GGA-PBEsol run on Mg₃ZnO₄ (Pm3̄m), +1.2% uniaxial strain along [111] finished: strain-induced change in total energy = 1.198 meV/atom, uniaxial stress σ (positive in tension) = 3.680 GPa
GGA-PBEsol run on BiSbTe₃, two-dimensional (2D) nanosheet finished: electron affinity (EA) = 4.39 eV
AM05 run on Sn2PbSeTe2 (P3m1) (remark: doubtful: the gap is so narrow that the bands may be crossed or inverted) finished: calculated E_gap = 0.07 eV
revPBE run on PbMgFeH₆ (F4̄3m), at 12 GPa finished: average volume per atom = 8.3 Å^3/atom
GGA-PBE run on VGeO₄ (Cmmm) (remark: without LO-TO splitting) finished: highest-frequency Γ mode without LO–TO splitting = 762 cm-1
GGA-PBEsol run on Li₄In₂GaBi (R3̄m) (remark: doubtful) finished: density of states N(E) averaged over approximately EF ± 0.2 eV = 0.319 states/eV per atom
PET-OMat-S (machine-learned potential) run on Ta₂NbC₃ (I4/mmm) finished: single-crystal elastic constant C44 = 138.4 GPa, Poisson's ratio (Hill) = 0.258, aggregate compressional wave velocity VP = 6.688 km/s, transverse elastic wave velocity in the polycrystal = 3.819 km/s, Debye temperature ΘD from the average sound velocity = 563.1 K
LDA run on TaSbCl (P3m1) finished: calculated E_gap = 0.00 eV
r²SCAN run on GeAs₂S₂Te₂ (Imm2), at 2 GPa finished: average volume per atom = 24.1 Å^3/atom
GGA-PBE run on Nb (Im-3m) finished: single-crystal elastic constant C44 = 16.94 GPa, Poisson's ratio (Hill) = 0.423, aggregate compressional wave velocity VP = 4.918 km/s, transverse elastic wave velocity in the polycrystal = 1.796 km/s, Debye temperature ΘD from the average sound velocity = 231.6 K [experimental value: C44 28.7 GPa (single crystal, 300 K), Poisson's ratio 0.38 (annealed), longitudinal speed of sound 5100 m/s (bcc, 293 K), transverse speed of sound 2092 m/s (293 K), Debye temperature 276 K (bcc, calorimetric)]
BLYP run on La₃YO₆ (Pm), -0.5% biaxial strain in the (001) plane finished: strain-induced change in total energy = 0.211 meV/atom, mean in-plane normal stress in the tension-positive convention = -0.417 GPa
GGA-PBEsol run on ZrHfGe₂Si₂ (C2), -1.5% uniaxial strain along [001] finished: average volume per atom = 16.5 Å^3/atom
r²SCAN run on CaHgGeSe₃ (P6̄) finished: calculated E_gap = 0.84 eV
GGA-PBE run on body-centered cubic Na finished: average volume per atom = 36.6 Å^3/atom [experimental value: volume 37.98 Å³/atom (78 K, diffraction)]
GGA-PBEsol run on chalcopyrite ZnGeAs₂ (I4̄2d), -1.5% biaxial strain in the (110) plane, other dimensions held finished: mean nearest-neighbour distance = 2.411 Å, shortest As–neighbor distance in the first coordination shell = 2.409 Å, maximum distance from As to its first-shell neighbors = 2.428 Å
GFN1-xTB (tight binding) run on ZrSSe (P3m1) (remark: doubtful: it relaxed to a cell whose proportions differ from the given one's by over 8%) finished: average volume per atom = 22.4 Å^3/atom